Simulation summary

Task: estimate the DFT-PBE result for zincblende GaP.
Answer: calculated band gap 1.6 eV
When it is measured, the band gap is 2.25 eV (zincblende, 300 K).

Task: estimate the PBE0@PBE result for Sb2S3 [Pnma].
Answer: calculated band gap 2.3 eV
Measurements on it find a band gap of 1.7 eV (orthorhombic stibnite, single crystal, optical absorption).

Q: What does HSE06@PBE give for the (11-20) surface of GaAlN2 [R-3m] (8.9 Å film)?
A: The calculated band gap is 1.4 eV.

Q: What does HSE06+D3(BJ) give for the (100) face of Lu4S5O [C2] (9.8 Å film)?
A: The calculated band gap is 3.6 eV.

Q: What does DFT-r2SCAN give for a 2D slab of PtS2 [P-3m1] (1 layer)?
A: The calculated band gap is 2.0 eV.
As measured, PtS2 (P-3m1) has an optical gap of 1.6 eV (nanostructure, 1 layer).

Q: What does revPBE give for the (010) face of Ta2O5 [Pmmn] (13.1 Å film)?
A: The calculated band gap is 0.9 eV.
As measured, bulk Ta2O5 (phase not stated) has a band gap of 4.2 eV (300 K).

Q: What does DFT-PBE give for the (10-10) surface of Hf2TiN3 [P-3m1] (5.5 Å film)?
A: The calculated band gap is 0.0 eV.

Task: estimate the HSEsol result for the (111) face of diamond-cubic Ge [Fd-3m] (16.6 Å film, hydrogen-capped).
Answer: calculated band gap 0.8 eV

Q: What does SCAN give for the (010) face of ordered Sn0.5Ge0.5N [Ima2] (7.7 Å film)?
A: The calculated band gap is 1.5 eV.

Task: estimate the rev-vdW-DF2 result for PbGeCTe [R3m].
Answer: calculated band gap 0.0 eV

Q: What does DFT-PBE give for a thin (001)-oriented layer of AgTi2 (about 12 Å thick, with Hf for the outermost Ti)?
A: The calculated band gap is 0.0 eV.

Task: estimate the DFT-HSE06 result for the (100) face of ordered PbS0.8Se0.2 [I4/mmm] (8.3 Å film).
Answer: calculated band gap 1.6 eV